{"compound": "Li₂CoVF₇", "space_group": "Imma", "method": "r2SCAN", "largest spin moment on one atom [μB]": 2.760}
{"compound": "SnSi₃C₂Ge₂", "space_group": "Cm", "system": "biaxially strained by -0.5% in the (001) plane", "method": "PBE", "density of states within about 0.2 eV of the Fermi level [states/eV per atom]": 0.098, "energy relative to the unstrained cell [meV/atom]": 0.470, "mean in-plane stress, positive in tension [GPa]": -0.905}
{"compound": "α-Mg", "method": "PBE", "remark": "doubtful", "mean Fermi velocity [10⁵ m/s]": 9.250}
{"compound": "Zn₅Se₃Te₂", "space_group": "Imm2", "system": "uniaxially strained by +1% along [001]", "method": "SevenNet-0 (machine-learned potential)", "volume [Å³/atom]": 25.9}
{"compound": "CdIn₂GeO₆", "space_group": "R3", "method": "SevenNet-l3i5 (machine-learned potential)", "bulk modulus [GPa]": 146}
{"compound": "Mg₃MnO₄", "space_group": "Pm3̄m", "system": "biaxially strained by -1% in the (001) plane", "method": "PET-OMat-S (machine-learned potential)", "volume [Å³/atom]": 10.1}
{"compound": "TaW₃N₄", "space_group": "Amm2", "method": "r2SCAN", "calculated band gap [eV]": 0.00}
{"compound": "TaNbS₄", "system": "sheet", "method": "rSCAN", "work function [eV]": 6.21}
{"compound": "tetragonal ZnF₂", "expt.": "formation enthalpy -764 kJ/mol (298 K, thermochemical tables)", "method": "rSCAN", "remark": "doubtful: it includes the strain energy of another functional's geometry", "formation energy [eV/atom]": -2.59}
{"compound": "TaMoW₂", "space_group": "F4̄3m", "system": "keeping the TaNbW₂ lattice", "method": "PBEsol", "mean distance to the nearest neighbour [Å]": 2.776, "mean distance from the Mo site to its 8 nearest neighbours [Å]": 2.776}
{"compound": "CoNi₃GeSi₃", "space_group": "Pm", "system": "+6.75% shear, axes [100] and [010]", "method": "WC", "density of states within about 0.2 eV of the Fermi level [states/eV per atom]": 0.280}
{"compound": "ScTaNi2Ga2", "space_group": "Pmc21", "method": "MACE-MPA-0 (machine-learned potential)", "bulk modulus [GPa]": 137}
{"compound": "FeRu", "space_group": "R3̄m", "method": "PBEsol", "remark": "not the ground state; doubtful", "density [g/cm³]": 10.66}
{"compound": "Sr₃Si₂P₄", "space_group": "C2/c", "method": "PBEsol+D3", "remark": "doubtful: it includes the strain energy of another functional's geometry", "formation energy [eV/atom]": -0.98}
{"compound": "AuPdSn2", "space_group": "P-3m1", "method": "WC", "volume [Å³/atom]": 21.4}
{"compound": "SnMgO2", "space_group": "P4mm", "method": "rVV10", "density [g/cm³]": 4.035, "mean distance to the nearest neighbour [Å]": 2.071, "lattice constant a [Å]": 3.902, "lattice constant c [Å]": 4.729, "mean distance from the Mg site to its 4 nearest neighbours [Å]": 2.013}
{"compound": "NbSiC2", "space_group": "P3m1", "method": "PBE", "density of states within about 0.2 eV of the Fermi level [states/eV per atom]": 0.374}
{"compound": "HfPtSe4", "space_group": "C2/m", "method": "LDA", "remark": "doubtful", "density of states within about 0.2 eV of the Fermi level [states/eV per atom]": 0.172}
{"compound": "Sr₃Ti₂HfO₉", "space_group": "P4/mmm", "system": "biaxially strained by +2.25% in the (001) plane", "method": "PBE", "mean in-plane stress, positive in tension [GPa]": 7.238}
{"compound": "SnZnSe₂", "space_group": "P3m1", "method": "PET-OMat-S (machine-learned potential)", "volume [Å³/atom]": 30.6}
{"compound": "Co₄NiSi₁₀", "space_group": "R3̄m", "method": "LDA", "remark": "doubtful: it includes the strain energy of another functional's geometry", "formation energy [eV/atom]": -0.49}
{"compound": "Mo₂N", "space_group": "P3̄m1", "method": "PBEsol", "density of states within about 0.2 eV of the Fermi level [states/eV per atom]": 0.737, "mean Fermi velocity [10⁵ m/s]": 4.486}
{"compound": "Ga₈Te₃Se₃S₂", "space_group": "Pm", "method": "r²SCAN+D3(BJ)", "remark": "doubtful", "density [g/cm³]": 4.971}
{"compound": "Mg₂Zn₃O₅", "space_group": "Imm2", "system": "biaxially strained by -1.5% in the (001) plane", "method": "r²SCAN+D3(BJ)", "remark": "doubtful", "hole mass (harmonic mean over directions) [m_e]": 0.904}
{"compound": "SrMnBi₂", "space_group": "I4̄m2", "system": "uniaxially strained by +1.5% along [110]", "expt.": "unstrained SrMnBi2 (I4/mmm): volume 30.32 Å³/atom (diffraction)", "method": "PBEsol", "volume [Å³/atom]": 28.5}
{"compound": "MgAg2SiS4", "space_group": "I-4", "system": "+3% biaxial strain in the (001) plane", "method": "PBEsol", "calculated smallest direct gap [eV]": 1.817}
{"compound": "SrCaHfBiO₆", "space_group": "F4̄3m", "method": "PBE", "volume [Å³/atom]": 15.3}
{"compound": "TaVO₄", "space_group": "Cmmm", "system": "keeping the TaNbO₄ lattice", "method": "PBEsol", "density of states within about 0.2 eV of the Fermi level [states/eV per atom]": 0.484, "spin polarisation near the Fermi level [%]": 81.70, "largest spin moment on one atom [μB]": 1.607}
{"compound": "TaWS₄", "space_group": "P6̄m2", "system": "(0001) in-plane biaxial strain of +3%, no out-of-plane cell relaxation", "method": "r²SCAN+rVV10", "density of states within about 0.2 eV of the Fermi level [states/eV per atom]": 0.392}
{"compound": "Mg₂Mn₂N", "space_group": "P4/mmm", "method": "LDA", "remark": "not the ground state", "magnetic moment [μB/atom]": 1.02}
{"compound": "zinc-blende InP", "space_group": "F-43m", "system": "-2% uniaxial strain along [111]", "expt.": "unstrained InP (F-43m): hole mass 0.56 m_e (300 K)", "method": "r²SCAN+rVV10", "hole mass (harmonic mean over directions) [m_e]": 0.182}
{"compound": "Sc₂In₃BN₆", "space_group": "Cm", "method": "PET-OMat-S (machine-learned potential)", "volume [Å³/atom]": 12.9}